Computed values

- (010)-oriented double perovskite MgLa2TiO6 surface, d_slab = 8.5 Å: GGA-PBE surface energy 1.00 J/m²
- In3TeSeS (#8), ultrathin sheet, 1-layer-thick film: LDA (remark: doubtful) ionization potential 5.95 eV
- Li2IrReO6 (#146), point defect Mo(Re), sublattice concentration 1/4: GGA-PBEsol lattice constant a 5.061 Å, lattice constant c 13.34 Å, mean distance from the doped site to its 6 nearest neighbours 1.917 Å, change in volume per atom 0.161 %
- (010)-oriented SiGeO4 surface (#65), d_slab = 9.3 Å: HSE06@PBE computed band gap 3.60 eV
- (10-11)-oriented Ba2P surface (#166), d_slab = 15.6 Å: MS2 density of states within about 0.2 eV of the Fermi level 0.493 states/eV per atom
- ZrTiO4 (P21), (001) surface, 5.1 Å film: r2SCAN+rVV10 electron affinity 1.71 eV
- weberite-type Na2NiAlF7: r²SCAN net moment 0.18 μB per atom [lab value: saturation moment per atom = 0.0136 μB (spontaneous moment, extrapolated to 0 K, magnetisation)]
- Ga2SeS (#164), ultrathin sheet, 4-layer-thick film: HSE06@PBE ionization potential 5.78 eV
- Ge2SSe (#11), ultrathin sheet, 2-layer-thick film: LDA computed smallest direct gap 0.863 eV [lab value: bulk Ge2SSe (alloy, Pnma): smallest direct gap = 1.38 eV (polarised absorption and photoreflectance)]
- InGaSe2 (#160): r²SCAN hole mass (harmonic mean over directions) 0.201 m_e
- (110)-oriented full-Heusler FeCo2Ge surface, d_slab = 8.1 Å: GGA-PBEsol net moment 1.30 μB per atom
- WMoSe4, ultrathin sheet: GGA-PBE ionization potential 5.21 eV
- AlCu (#166), neutral point defect V(Al), Cu-rich case, periodic cell with 32 atoms: PET-OMat-S (machine-learned potential) defect formation energy 0.89 eV
- MoWS4 (C2/m), sheet, 3 layers: PBE+D3(BJ) electron affinity 4.22 eV
- D019 WCo3 (P63/mmc): AM05 net moment 0.06 μB per atom
- Sn2GeSiO8 (#12): GGA-PBE hole mass (harmonic mean over directions) 1.442 m_e